* TiHf2VO8 [C222], -2% biaxial strain in the (100) plane: OFR2 net magnetic moment μ 0.08 μB per atom
* tetragonal intermetallic Fe4Ni3 [I4/mmm, No. 139]: SCAN+rVV10 net magnetic moment μ 1.88 μB per atom
* Mn2TaNbO8 [P2]: hybrid DFT (HSE06) net magnetic moment μ 0.67 μB per atom
* tetragonal MnBa2TeO6 [P4/mmm, No. 123]: BEEF-vdW net magnetic moment μ 0.40 μB per atom
* tetragonal LiMnAs (lithium manganese arsenide) [P4/nmm, No. 129]: DFT (PBEsol) (remark: not the ground state) net magnetic moment μ 0.54 μB per atom
* MgCoSn2O6 [R3]: DFT (PBEsol) net magnetic moment μ 0.30 μB per atom
* tetragonal CeRu2As2 (cerium ruthenium arsenide) [I4/mmm, No. 139], (001) plane strained biaxially by +1%: DFT (LDA) net magnetic moment μ 0.08 μB per atom [measured: unstrained CeRu2As2 (I4/mmm): saturation moment per atom = 0.234 μB (powder, in a saturating field, along c, 2 K, high-field magnetisation along the easy axis)]
* orthorhombic TiBrI2 [Ama2, No. 40], +1% strain applied along the [010] axis: r2SCAN+D3(BJ) net magnetic moment μ 0.25 μB per atom
* ZrMnPd6 [P4/mmm]: hybrid DFT (HSE06) net magnetic moment μ 0.59 μB per atom
* tetragonal Fe6InSb (iron indium antimonide) [P4/mmm, No. 123], (001) plane strained biaxially by +3.6%: DFT (LDA) net magnetic moment μ 1.57 μB per atom
* rhombohedral Ca3FeRuO8 (calcium iron ruthenium oxide) [R3m, No. 160]: TM net magnetic moment μ 0.15 μB per atom
* LiNiI4 [P2/m]: PBEsol+SOC net magnetic moment μ 0.18 μB per atom